GGA-PBEsol predicts that Ga$_{2}$V$_{3}$HfC$_{2}$ (No. 156) has an E$_{f}$ of -0.58 eV/atom.
SevenNet-l3i5 (machine-learned potential) predicts that Bi$_{2}$In$_{3}$Au$_{9}$Sb (No. 146) (at 8 GPa) has an atomic volume of 21.5 A^3/atom.
r²SCAN gives Al$_{7}$As$_{3}$Sb$_{4}$ (No. 146) a ρ$_{calc}$ of 4.033 g/cm3, a mean nearest-neighbour (NN) spacing of 2.537 angstrom, a unit cell dimension a of 11.15 angstrom, a cell length c of 10.33 angstrom and an average nearest-neighbor distance at the 4-coordinate Al site of 2.585 angstrom.
DFT-LDA gives CoFeB$_{2}$ (No. 38) (+2% biaxial strain in the (100) plane) a theoretical band gap E$_{g}$ of 0.00 eV.
GGA-PBEsol gives SnSr$_{4}$GeO$_{8}$ (No. 65) an E$_{f}$ of -2.53 eV/atom.
GGA-PBEsol gives SC16 GaAs (-4.5% uniaxial strain along [111]) a strain energy per atom of 15.16 meV atom⁻¹ and a uniaxial stress σ (positive in tension) of -5.202 GPa.
r²SCAN gives SnTi$_{4}$SiC$_{2}$ (No. 187) an atomic volume of 13.9 A^3/atom.
GW (G0W0 from r²SCAN) predicts that ZrGeO4 (P4/nbm) has a theoretical direct gap E$_{g}$,dir of 5.594 eV.
GGA-PBEsol predicts that Zn$_{5}$Be$_{2}$S$_{7}$ (No. 160) has a CBM effective mass of 0.24 m_e.
GGA-PBEsol predicts that BAl$_{2}$P$_{2}$As (No. 156) has a hole conductivity effective mass (directional harmonic mean) of 0.318 m_e, a G$_{VRH}$ of 54.15 GPa, a VRH-averaged elastic modulus E of 136.3 GPa, a c$_{11}$ of 166.5 GPa and a c$_{12}$ of 52.20 GPa.
OFR2 predicts that Ni (No. 225) has an atomic volume of 10.4 A^3/atom. In the lab, it shows a volume of 10.94 Å³/atom (diffraction).
r²SCAN predicts that MgSc2ZrO6 (R3) has a bulk modulus K of 173 GPa.
GGA-PBEsol gives As2SnTeSe4 (P1) (on the lattice of Sb2SnTeSe4) (remark: doubtful) a hole conductivity effective mass (directional harmonic mean) of 0.793 m_e.
PBE0 predicts that CuBaSeF (No. 129) has a theoretical band gap E$_{g}$ of 3.24 eV. Experimentally, it has a band gap of 3.0 eV (optical measurement).
HSE predicts that MoSr$_{3}$O$_{6}$ (No. 12) (-2.25% uniaxial strain along [010]) has a unit cell dimension a of 10.09 angstrom, a b-axis length of 5.764 angstrom, a cell length c of 6.013 angstrom, a ρ$_{calc}$ of 5.156 g/cm3, a mean nearest-neighbour (NN) spacing of 2.079 angstrom and a minimum distance from Mo to its nearest neighbors of 1.907 angstrom.
PET-OMat-S+D3(BJ) (machine-learned potential) gives Ta3NbO10 (P1) (+1.5% uniaxial strain along [100]) an atomic volume of 12.2 A^3/atom.